Calculated properties

| Crystal | Space group | Case | experiment | Method | Result |
|---|---|---|---|---|---|
| lithium silver sulfide (Li7Ag5S6) | P1, #1 | - | - | r2SCAN+rVV10 | energy relative to the most stable decomposition products 18 meV atom⁻¹ |
| Li2GaBO4 | C2221, #20 | - | - | HSE06 | computed VBM–CBM gap 6.37 eV |
| Fe6CN | P312 | - | - | r2SCAN | ΔH_f 0.06 eV per atom |
| BaSi6ON8 | Imm2, #44 | - | - | r2SCAN | magnetic moment 0.00 μB/atom |
| Be2SiO4 | Pnnm, #58 | - | Be2SiO4 (R-3): volume = 8.75 Å³/atom (298 K, diffraction) | r2SCAN | atomic volume 7.3 Å^3/atom |
| cobalt oxide (CoO) | P42/mnm, #136 | - | CoO (fcc, Fm-3m): density = 6.45 g/cm³ | r2SCAN+U | ρ 4.97 g cm⁻³; energy relative to the most stable decomposition products 38 meV atom⁻¹ |
| AgAuSe | Pnma | - | - | r2SCAN+rVV10 | B_0 50 GPa |
| Th4C2Cl5 | Immm | - | - | r2SCAN | magnetic moment 0.00 μB/atom |
| radium titanium tantalum oxide (Ra2TiTaO6) | Fm-3m, #225 | - | - | HSE06 | computed VBM–CBM gap 1.65 eV |
| scandium nickel boride (ScNiB) | Cmcm, #63 | without spin polarization | - | r2SCAN | ρ 5.27 g cm⁻³; atomization energy per atom 5.46 eV per atom; DOS at E_F 0.55 per eV per atom |
| Zr2IBr3 | P-6m2, #187 | - | - | r2SCAN+rVV10 | ρ 5.76 g cm⁻³; energy relative to the most stable decomposition products 28 meV atom⁻¹; atomization energy per atom 4.35 eV per atom |
| potassium gold oxide (KAuO2) | Pmmm, #47 | - | density = 7.06 g/cm³ (X-ray powder diffraction) | r2SCAN | ρ 6.96 g cm⁻³; energy relative to the most stable decomposition products -113 meV atom⁻¹ |
| intermetallic Pt5Sn | Cmmm, #65 | - | - | PBE | shear modulus 48 GPa; Young's modulus (Y) 134 GPa |
| copper cobalt fluoride (CuCoF6) | C2/m, #12 | - | - | r2SCAN+U | max. atomic moment 3.08 μ_B; spontaneous magnetization 0.00 T; energy of the lowest non-ferromagnetic order relative to the ferromagnetic state -197 meV per magnetic atom |
| C15 ZrCo2 | Fd-3m, #227 | - | formation enthalpy = -107 kJ/mol (298 K, direct synthesis calorimetry) | r2SCAN | ΔH_f -0.21 eV per atom |
| Pb3Be3(TeO6)(PO4)2 | P321 | - | - | DD-r2SCANH with spin-orbit coupling | DD-r²SCANH E_g(min. direct) − E_g(fundamental) 0.28 eV |
| BaTeSe | Ima2, #46 | - | - | r2SCAN | ΔH_f -1.52 eV per atom |
| intermetallic YSc5Ni2 | Amm2, #38 | - | - | PBE | ΔH_f -0.24 eV per atom |
| radium silver cadmium antimonide (RaAg2CdSb2) | P21/m, #11 | - | - | r2SCAN+rVV10 | ΔH_f -0.44 eV per atom |
| CuCo2O4H | R-3m | - | - | r2SCAN+rVV10 | atomic volume 8.6 Å^3/atom |
| manganese vanadium oxide (Mn7V2O10) | P-1, #2 | - | - | r2SCAN+U | computed lowest direct bandgap 1.17 eV |
| LiV2F6 | P-31c | - | - | r2SCAN+U | max. atomic moment 2.20 μ_B; spontaneous magnetization 0.59 T; energy of the lowest non-ferromagnetic order relative to the ferromagnetic state 9 meV per magnetic atom |
| Tl7Ni2F11 | Cmmm | - | - | r2SCAN+U | ΔH_f -1.98 eV per atom |
| KLiPt | P63/mmc | - | - | r2SCAN | B_0 25 GPa |
| chromium thorium sulfide (CrThS3) | Pnma, #62 | - | - | PBEsol | ΔH_f -1.44 eV per atom |
| antiperovskite Sr3BiN | - | - | - | HSE06 | ΔH_f -0.94 eV per atom |
| barium iridium oxide (Ba3Ir2O9) | R-3m, #166 | - | - | r2SCAN+rVV10 | energy of the lowest non-ferromagnetic order relative to the ferromagnetic state -148 meV per magnetic atom |
| lead mercury chromium oxide (Pb2Hg3CrO8) | P21/c, #14 | - | - | HSE06 | computed lowest direct bandgap 2.73 eV |
| lanthanum indium chromium oxide (La2InCrO6) | P21/c, #14 | - | - | PBE | ΔH_f -2.60 eV per atom |
| tantalum tungsten osmium silicide (Ta2WOs3Si3) | Ima2, #46 | - | - | PBE | magnetic moment 0.00 μB/atom |
| lead iodide (PbI2) | C2, #5 | - | - | PBE | magnetic moment 0.00 μB/atom |
| potassium silver fluoride (KAgF4) | I4/mcm, #140 | - | volume = 16.46 Å³/atom (diffraction) | r2SCAN | atomic volume 16.4 Å^3/atom |